* SnMoN (P-1): r2SCAN+rVV10 magnetic moment per atom 0.00 μ_B/atom
* Hf3MoN6 (Ia-3): r2SCAN meta-GGA formation energy per atom -1.36 eV atom⁻¹
* AsMn₂Ni₂Si (R3m): r2SCAN meta-GGA shear elastic modulus 54 GPa, E-modulus 143 GPa
* intermetallic YMgFe₂ (P4/nmm): r2SCAN meta-GGA formation energy per atom 0.03 eV atom⁻¹
* CuSTeY (Pnma): r2SCAN+rVV10 shear elastic modulus 24 GPa, E-modulus 64 GPa
* CsFeSe2 (C2/c), (11-1) surface: r2SCAN+rVV10 specific surface energy 0.41 J m-2
* NiZnP2 (Cmcm): r2SCAN meta-GGA formation energy per atom -0.27 eV atom⁻¹
* lanthanum cobalt arsenide (LaCo₂As₃) (P1̄): r2SCAN+rVV10 formation energy per atom -0.69 eV atom⁻¹
* Mn2FeRe2F15 (R3c): r2SCAN+U shear elastic modulus 21 GPa, E-modulus 48 GPa
* FNbO₂ (Imma): r2SCAN meta-GGA B_0 175 GPa; vs experiment: FNbO2 (alloy, Pm-3m): bulk modulus 24.8 GPa (synchrotron X-ray diffraction in a diamond anvil cell)
* zirconium molybdenum nitride (ZrMo₂N₄) (Immm): r2SCAN meta-GGA theoretical energy gap 0.00 eV
* CaBe3O4 (Pca21): r2SCAN meta-GGA cell volume per atom 8.7 Å³/atom
* intermetallic PtHg (P4/mmm): r2SCAN meta-GGA magnetic moment per atom 0.00 μ_B/atom
* Ba3SrO3 (P-1): r2SCAN meta-GGA mass density 4.33 g/cm3, energy relative to competing phases 59 meV per atom, atomisation energy per atom 4.72 eV atom⁻¹, DOS at E_F 0.30 per eV per atom
* FeLiO₄Si (C222₁), (101) slab: r2SCAN meta-GGA specific surface energy 1.04 J m-2
* CaO₆P₂Ti (P2₁): r2SCAN+U (remark: the magnetic order is undecided) magnetic moment per atom 0.05 μ_B/atom